Within rigid-ion Morse (force field), MgSiO3 in Pbca is found to have a mean atomic volume of 10.8 Å3/atom. As measured, MgSiO3 (Pbca) has a volume of 10.39 Å³/atom (diffraction).

Within r²SCAN+rVV10, the potassium lithium manganese chloride KLiMnCl6 in No. 149 is found to have a ΔH_f of -1.66 eV/atom.

Within HISS+SOC, Ge2H2Cl4 in P21/c is found to have a calculated band gap of 6.01 eV.

TlIF6 in No. 166 was studied in WC, where its hole effective mass (harmonic mean over directions) equals 4.553 m₀.

Ga4SbN3 in No. 186 was studied in DFT-r2SCAN, where its bulk elastic modulus equals 117 GPa.

Within PBEsol+DMFT, intermetallic Pd3InSn2 in No. 99 is found to have a largest paramagnetic-state d-shell local moment at long times of 0.000 Bohr magnetons, a maximum equal-time d-shell moment of 0.691 Bohr magnetons and a quasi-particle mass in units of the bare band mass of 1.004.

Cd5S4Se in No. 160 (biaxial ε_∥ = -1%, (0001) plane) was studied in DFT-PBEsol, where its mean atomic volume equals 25.2 Å3/atom.

the indium tin sulfide In2SnS in No. 122 was studied in MACE-MPA-0+D3(BJ) (machine-learned potential), where its ΔH_f equals -0.23 eV/atom.

C10H2CuF12O4 in No. 2 was studied in r²SCAN+D3(BJ), where its largest atomic spin magnetic moment equals 0.660 Bohr magnetons.

Within DFT-PBEsol, the platinum nickel boride Pt2Ni3B2 in No. 12 (at 1.5 GPa) is found to have a mean density of states in a window of roughly ±0.2 eV centred on E_F of 0.489 states/eV per atom.

Within DFT-HSE06, a two-dimensional crystal of Sn4Se3Te (biaxial in-plane strain ε = +0.75%) is found to have an average nearest-neighbor distance of 2.732 Å, a height difference Δz between the highest and lowest atoms of 2.950 Å, a minimum first-shell distance around Te of 2.903 Å and a d_max from Te to its first coordination shell of 3.447 Å.

Within AM05, Cd2HgSeTe2 in No. 44 (keeping the Pb2HgSeTe2 lattice) (remark: doubtful: a control may not isolate what it is meant to, or may not be quite as described) is found to have a mean density of states in a window of roughly ±0.2 eV centred on E_F of 0.565 states/eV per atom.